crystal & symmetry & case & method & remark & ionisation energy [eV] & measured \\
\hline
As$_{2}$Se$_{3}$ & - & nanosheet & PBEsol & - & 5.3 & - \\
B$_{2}$PN & - & nanosheet & PBEsol & - & 4.9 & - \\
Sn$_{3}$GeTeS$_{3}$Se$_{4}$ & - & nanosheet & HSEsol & - & 6.3 & - \\
wurtzite AlN & P63mc & (11-20) surface, 9.4 Å film & HSE06@PBE & - & 6.8 & AlN (P63mc): ionisation energy 9.5 eV (air-exposed epitaxial film, unchanged after sputter and anneal, synchrotron ARUPS) \\
YScIn2N4 & Cm & (010) surface, 6.6 Å film & PBE & - & 4.1 & - \\
HfSn$_{2}$SSe$_{5}$ & - & nanosheet & PBEsol & - & 5.8 & - \\
α-Ga$_{2}$O$_{3}$ & - & (0001) facet, 6.7 Å thin film & PBE & - & 7.3 & - \\
CO$_{2}$ & - & thin film exposing the (0001) face, about 8 Å thick, with sulfur in place of the outermost oxygen & HSE06@PBE & - & 6.9 & - \\
AgBP$_{2}$S$_{6}$ & No. 5 & nanosheet, 3-layer slab & PBEsol & - & 5.7 & - \\
CdHgTe2 & P3m1 & (11-20) surface, 9.2 Å film & PBEsol & - & 5.2 & - \\
Ge$_{5}$Si$_{2}$C & No. 156 & (11$\bar{2}$0) facet, 7.5 Å thin film & PBEsol & - & 4.9 & - \\
Zn$_{4}$S$_{2}$SeTe & No. 8 & (010) facet, 8.1 Å thin film & PBE & - & 5.7 & - \\
CaPbS$_{2}$ & No. 166 & (11$\bar{2}$0) facet, 6.1 Å thin film & LDA & - & 4.1 & - \\
GeSc2Se2Te2 & Imm2 & (010) surface, 14.2 Å film & PBEsol & - & 4.8 & - \\
Al$_{3}$P$_{2}$As & No. 119 & (100) facet, 5.9 Å thin film & PBE & - & 5.5 & - \\
BiSbGa$_{2}$Te$_{6}$ & No. 6 & nanosheet, 2-layer slab & HSE06@PBE & doubtful & 4.9 & - \\
CdMnS$_{2}$ & No. 31 & (100) facet, 8.2 Å thin film & PBE & - & 5.0 & - \\
ordered Sn$_{0.5}$Ge$_{0.5}$S & No. 26 & nanosheet, 4-layer slab & r2SCAN & doubtful & 3.6 & - \\
ordered Sn$_{0.5}$Si$_{0.5}$O$_{2}$ & No. 113 & (100) facet, 9.1 Å thin film & PBEsol+D3(BJ) & - & 7.3 & - \\
Ge$_{2}$Sb$_{2}$Se$_{5}$ & No. 164 & nanosheet, thickness 1 layer & r2SCAN & - & 5.3 & - \\
ordered In$_{0.5}$Ga$_{0.5}$S & - & nanosheet & PBE & doubtful & 6.3 & - \\
K3P & P63/mmc & (0001) surface, 20.3 Å film & HSE06@PBE & - & 2.6 & - \\
HfSnO$_{4}$ & No. 65 & (010) facet, 13.6 Å thin film & LAK & - & 7.7 & - \\
periclase (MgO) & - & (110) facet, 11.9 Å thin film & LDA & - & 5.0 & MgO (Fm-3m): ionisation energy 9.1 eV (UPS) \\
PbSnTe$_{2}$ & No. 166 & (11$\bar{2}$0) facet, 9.0 Å thin film & PBE & - & 4.5 & - \\
Sn$_{2}$CGe & No. 160 & (11$\bar{2}$0) facet, 3.9 Å thin film & LDA & - & 4.7 & - \\
ordered Cd$_{0.5}$Zn$_{0.5}$Te & No. 156 & (11$\bar{2}$0) facet, 4.5 Å thin film & HSE06@PBE & - & 6.1 & - \\
ScHO$_{2}$ & No. 36 & nanosheet, thickness 1 layer & LAK & - & 5.5 & - \\
ordered W$_{0.5}$Mo$_{0.5}$Te$_{2}$ & - & nanosheet, biaxial strain ε$_{∥}$ = +0.8% & LDA & - & 5.2 & - \\
MoSe$_{2}$ & - & nanosheet & PBE & - & 5.3 & - \\
KSbSe$_{2}$ & No. 13 & (001) facet, 6.3 Å thin film & HSE06@PBE & - & 5.3 & - \\
beta-GaS & P63/mmc & sheet, 4 layers & HSE06@PBE & - & 6.2 & GaS (P63/mmc): ionisation energy 6.5 eV (ultraviolet photoemission in ultrahigh vacuum) \\